We ran anisotropic Eliashberg theory in r2SCAN on CaLa2Cu6 [P6/mmm] and found that its Tc (anisotropic Eliashberg, r2SCAN, any SOC correction included) is 0.5 K.
We ran DFT-r2SCAN on the (11-24) surface of BaAgAs [P63/mmc] and found that its surface formation energy is 0.67 J m-2.
When YIrAl [Pnma] is calculated with DFT-r2SCAN, the volume is 19.1 Å3/atom.
We ran DFT-r2SCAN on cadmium metagermanate ilmenite and found that its volume is 11.3 Å3/atom. Measurements on CdGeO3 (C2/c) find a volume of 13.41 Å³/atom (diffraction).
We ran DFT-r2SCAN on Ni5Si3 [P63/mcm] and found that its line resistivity at 8 nm linewidth and 300 K (square cross-section, r2SCAN with any spin-orbit coupling correction) is 34.8 micro-ohm cm, its Drude relaxation time at 300 K is 11.8 fs, its phonon-limited resistivity at 77 K from the Ziman formula (r2SCAN, including any spin-orbit correction) is 5.06 micro-ohm cm, its r2SCAN plasma frequency is 3.65 eV, its relative increase in electron-phonon resistivity with temperature at 300 K in r²SCAN (spin-orbit correction included, if any) is 0.366 % per K and its resistivity anisotropy ρ_max/ρ_min (r2SCAN, with any spin-orbit correction) is 1.84.
When xanthiosite (Ni3(AsO4)2) [P21/c] is calculated with r2SCAN+U, the volume is 10.8 Å3/atom. Experiment gives it a volume of 10.79 Å³/atom (diffraction).
When Ta2Ru(110) surface [I4/mmm] is calculated with DFT-r2SCAN, the work function φ is 4.49 eV.
When NaBa4Cd3 [Pmmm] is calculated with DFT-r2SCAN, the bulk modulus K is 17 GPa.
When SrAg2 [Imma] is calculated with DFT-r2SCAN, the density ρ is 6.58 g/cm³, the energy relative to competing phases is -43 meV atom⁻¹, the atomisation energy per atom is 2.80 eV/atom and the electronic DOS g(EF) is 0.35 per eV per atom.
When Zn2GeTe4 [I-4] is calculated with DFT-r2SCAN, the bulk modulus K is 35 GPa.
We ran DFT-r2SCAN on LiMn3O6 [C2/m] and found that its volume is 10.6 Å3/atom.
When ScGa2Te4 [R-3m] is calculated with r2SCAN+rVV10, the density ρ is 5.39 g/cm³, the energy relative to competing phases is 87 meV atom⁻¹, the atomisation energy per atom is 3.59 eV/atom and the electronic DOS g(EF) is 0.43 per eV per atom.
We ran DFT-r2SCAN on Ta3Ru4Cu [Im-3m] and found that its ΔEf is -0.34 eV/atom.
We ran r2SCAN+rVV10 on Ba4SnAs4 [P4_2/nmc] and found that its volume is 35.0 Å3/atom.
We ran DFT-HSE06 on SrGaAsO [P63mc] and found that its low-frequency dielectric constant is 12.3.
We ran DFT-r2SCAN on PdAsS [P213] and found that its volume is 17.9 Å3/atom. When it is measured, the volume is 17.56 Å³/atom (diffraction).